First-principles data

Compound & Space group & System & Method & Remark & Result & observed \\
\hline
orthorhombic Na3CaFe2(PO4)3 & #63 & - & r2SCAN+U & - & formation energy -2.52 eV/atom & - \\
LaMg7Al5 & Imm2 & (001) surface & r2SCAN & - & surface energy 0.77 J/m2 & - \\
tetragonal BaSrAuSb & #129 & carriers: holes & PBEsol, with the gap widened to HSE06's & - & electronic permittivity with the gap widened to HSE06's 15.8; static permittivity with the gap widened to HSE06's 28.0 & - \\
Y2Ir3Cu & R-3m & - & Meep, on r2SCAN & - & contrast of the mask's dense lines 94.6 %; mask's difference in best focus between two pitches 6.9 nm & - \\
tetragonal AuInSiTe4 & #82 & temperature: 900, bands: hse06, carriers: electrons, doping: 19 & strained cells' stresses (r2SCAN) & - & longitudinal modulus, as AMSET was given it 57 GPa & - \\
monoclinic Ru3OsGa4Al4 & #5 & - & r2SCAN & - & volume 13.8 Å³/atom & - \\
orthorhombic KAgS & #63 & - & r2SCAN+rVV10 & - & volume 29.2 Å³/atom & - \\
MnAl6C4 & P-3m1 & (01-11) surface & r2SCAN & - & surface energy 1.49 J/m2 & - \\
trigonal BaCaSn2Te2O12 & #149 & temperature: 300 & Boltzmann equation in r2SCAN & - & mean lattice thermal conductivity at 300 K by the Boltzmann equation in r2SCAN 5.36 W/(m K); lattice thermal conductivity in r2SCAN at 300 K in the worst direction 2.22 W/(m K); ratio of the lattice thermal conductivity in r2SCAN at 300 K in the best direction to that in the worst 3.1; mean width of the phonons, as a share of their frequency, in r2SCAN at 300 K 1.0 %; share of the lattice thermal conductivity that is tunnelling between modes at 300 K by the Boltzmann equation in r2SCAN 6.47 % & - \\
hexagonal Sc2Al4C3O3 & #187 & - & HSE06 & - & least vertical distance from the electrons' band to the next, near its edge, in HSE06, up to 5 eV 0.12 eV; limited density-of-states mass of the electrons in HSE06 1.54 mₑ & - \\
rhombohedral SrSn3 & #166 & element: Sn & r2SCAN, with a core hole & - & mean Sn 3d5/2 binding energy with a core hole 485.27 eV; range of the Sn 3d5/2 binding energies over the sites 0.34 eV & - \\
orthorhombic ZnAlON & #33 & - & r2SCANh & - & static dielectric constant 9.0 & - \\
trigonal Ni2Cr2Ge2O9 & #165 & - & r2SCAN+U & - & density 5.81 g/cm³; energy above competing phases 60 meV/atom & - \\
tetragonal CaLaY2Te4 & #123 & - & PBEsol & - & volume 29.9 Å³/atom & - \\
orthorhombic titanium(III) oxide (Ti2O3) & #29 & - & r2SCAN+U & - & volume 10.6 Å³/atom & Ti2O3 (R-3c): volume = 10.44 Å³/atom (diffraction) \\
trigonal BPH2 & #156 & - & the Bethe-Salpeter equation (on r2SCAN's bands) & - & binding energy of the lowest singlet exciton by the Bethe-Salpeter equation 0.322 eV; height of the first bright exciton above the lowest singlet 0.000 meV; separation of the lowest singlet from the first that isn't dark 0.000 meV; total oscillator strength of the first bright exciton 8.43 per nm³; best-polarised oscillator strength of the first bright exciton 12.6 per nm³; height of the lowest singlet exciton above the lowest triplet 90.0 meV & - \\
tetragonal TiSn3O5 & #99 & - & r2SCAN & - & bulk modulus 52 GPa & - \\
Sc2MoGeC & Cmcm & - & r2SCAN & - & formation energy -0.62 eV/atom & - \\
hexagonal Nd2YIn3O9 & #185 & (11-20) slab & r2SCAN+rVV10 & 4f levels left out & ionization potential 5.88 eV & - \\
orthorhombic Cu3GaSe4 & #31 & - & r2SCAN & - & density 5.70 g/cm³; energy above competing phases 14 meV/atom; cohesive energy 3.46 eV/atom; states at Fermi level 0.66 per eV per atom & - \\
CsScSe2 & R-3m & - & r2SCAN+rVV10 & - & formation energy -1.86 eV/atom & - \\
BiSbAs2 & Pmc21 & - & r2SCAN+rVV10 & - & bulk modulus 32 GPa & - \\
orthorhombic ZnHfN2 & #33 & - & r2SCAN & - & density 8.44 g/cm³; cohesive energy 5.47 eV/atom & - \\
tetragonal Pd2Zn & #139 & - & LDA & - & volume 13.5 Å³/atom & - \\
tetragonal ZnSb2 & #96 & (102) slab & r2SCAN+rVV10 & - & surface energy 0.65 J/m2 & - \\
Cs3Bi2NbV2O12 & Cc & (31-2) surface & r2SCAN & perhaps lowered by a distortion & surface energy 0.41 J/m2 & - \\
cubic Sr2MgSbO6 & #225 & - & r2SCAN, from the Fermi surface & - & mean plasma frequency 1.94 eV & - \\
orthorhombic In2Ga5Sb3Te6 & #22 & - & HSE06 & - & volume 32.8 Å³/atom & - \\
tetragonal yttrium orthovanadate (YVO4) & #141 & - & r2SCAN+rVV10 & - & formation energy -3.33 eV/atom & - \\
cubic DyGa2Sn14 & #216 & - & r2SCAN & - & formation energy -0.05 eV/atom & - \\
Pd5Al3 & Pbam & - & r2SCAN & - & product of λ and the phonons' mean square energy in r2SCAN 95 meV²; logarithmic mean energy of the phonons that couple in r2SCAN 13.8 meV & - \\
rhombohedral BiAsTeSeS & #160 & (01-15) slab & r2SCAN+rVV10 & perhaps lowered by a distortion & surface energy 0.27 J/m2 & - \\